{"compound": "Mo5W3N8", "space_group": "Cm, monoclinic", "method": "LDA", "near-Fermi-level density of states (DOS, window half-width ≈ 0.4 eV) [states/eV per atom]": 0.378}
{"compound": "(100) RuMn2Ge surface", "space_group": "Ama2, orthorhombic", "system": "6.1-Å-thick slab", "method": "PBEsol", "E_vac − EF [eV]": 4.71}
{"compound": "baddeleyite (zirconia)", "system": "(001) face, 7.8-Å-thick slab", "method": "PBEsol", "E_vac − E_VBM [eV]": 7.17}
{"compound": "MoNbS3Se", "space_group": "Cm, monoclinic", "system": "sheet, 1 monolayer", "method": "PBE+D3(BJ)", "near-Fermi-level density of states (DOS, window half-width ≈ 0.2 eV) [states/eV per atom]": 0.486}
{"compound": "Ni3Sc", "space_group": "Pm-3m, cubic", "method": "WC", "near-Fermi-level density of states (DOS, window half-width ≈ 0.4 eV) [states/eV per atom]": 0.951, "spin polarisation in the vicinity of the Fermi level [%]": -26.06, "largest local magnetic moment (spin contribution) [μ_B]": 0.224}
{"compound": "Zn3MgO4", "space_group": "P3m1, trigonal", "system": "with -2% equibiaxial strain applied parallel to (0001)", "experiment": "Zn3MgO4 (alloy, P63mc): band gap 3.83 eV (film, optical absorption)", "method": "HSE06@PBE", "computed largest eigenvalue gap in the neighborhood of the Fermi level [eV]": 3.006, "computed E_gap (HOMO-LUMO) [eV]": 3.006}
{"compound": "(100) SrSbBr surface", "space_group": "Fdd2, orthorhombic", "system": "4.9-Å-thick slab", "method": "PBE0@PBE", "remark": "doubtful: the cells may differ in a second way, such as a distortion that only some of them made, so their differences needn't come from the stated change", "CBM depth below vacuum [eV]": 3.18}
{"compound": "(100) Ga4InAs5 surface", "space_group": "I-4, tetragonal", "system": "4.6-Å-thick slab", "method": "HSE06", "E_vac − E_VBM [eV]": 5.03}